B1 Na1 O4 Ti1 (space group #82)
functional: HSE06
atomic volume: 12.7 A^3/atom

Co3 Ni1 Rh2 Ti2 (space group #69)
functional: r²SCAN
atomic volume: 12.1 A^3/atom

O5 Ta2 (space group #59), -2% (001) biaxial strain
functional: PET-OMat-S (machine-learned potential)
atomic volume: 13.8 A^3/atom
expt.: unstrained O5 Ta2 (Pmmm): volume 12.73 Å³/atom (diffraction)

P2Te2O7 (space group C2/m)
functional: r2SCAN+rVV10
atomic volume: 14.6 A^3/atom

BaAu (space group P63/mmc)
functional: vdW-DF3-opt2
atomic volume: 39.7 A^3/atom
expt.: BaAu (Pnma): volume 32.83 Å³/atom (diffraction)

Cu3 Ni4 Pd1 (space group #166)
functional: MACE-MPA-0 (machine-learned potential)
atomic volume: 11.9 A^3/atom

Ba1 Tl2 (space group #74)
functional: LDA
atomic volume: 31.9 A^3/atom

Cs2 F4 V1 (space group #139)
functional: LDA
atomic volume: 17.3 A^3/atom

ordered Ge<sub>0.5</sub>Sn<sub>0.5</sub>O<sub>2</sub> (space group #13)
functional: PET-OMAD-S (machine-learned potential)
atomic volume: 10.5 A^3/atom

As1 In1 O4 (space group #88)
functional: PBEsol
atomic volume: 10.9 A^3/atom

LaRuGeSi2 (space group Fmm2)
functional: PET-OMat-S (machine-learned potential)
atomic volume: 19.0 A^3/atom

In1 Pd1 Ti6 (space group #200)
functional: mBEEF
atomic volume: 16.7 A^3/atom

AgCu5 (space group P4/mmm), +0.75% uniaxial strain along [110]
functional: PBEsol
atomic volume: 12.3 A^3/atom

Ga1 Sc2 Zn1 (space group #225)
functional: LDA
atomic volume: 17.3 A^3/atom

Bi1 Li3 (space group #194)
functional: HSE06
atomic volume: 20.8 A^3/atom

O8 Sc1 V2 Y1 (space group #82), -1.5% (001) biaxial strain
functional: r²SCAN
atomic volume: 10.9 A^3/atom

Cd4 Se2 Te3 Zn1 (space group #44)
functional: r2SCAN0
atomic volume: 30.9 A^3/atom

smithsonite (ZnCO3) (space group R-3c)
functional: LDA
atomic volume: 9.0 A^3/atom
expt.: volume 9.39 Å³/atom (diffraction)

Cs2 Li1 Na1 Se4 Zn2 (space group #21)
functional: PBEsol
atomic volume: 26.2 A^3/atom

Ga3AlAs2Sb2 (space group R3m)
functional: Hartree-Fock
atomic volume: 26.9 A^3/atom

Ga2 In2 N1 Sb3 (space group #156)
functional: PET-OMAD-S (machine-learned potential)
atomic volume: 26.3 A^3/atom

Au3 Ta1 Te4 (space group #215)
functional: PBEsol
atomic volume: 29.8 A^3/atom

As2 Cu3 Y1 (space group #164)
functional: HSE06
atomic volume: 16.4 A^3/atom

Au1 Co2 Hf1 (space group #123)
functional: PET-OMat-S (machine-learned potential)
atomic volume: 14.4 A^3/atom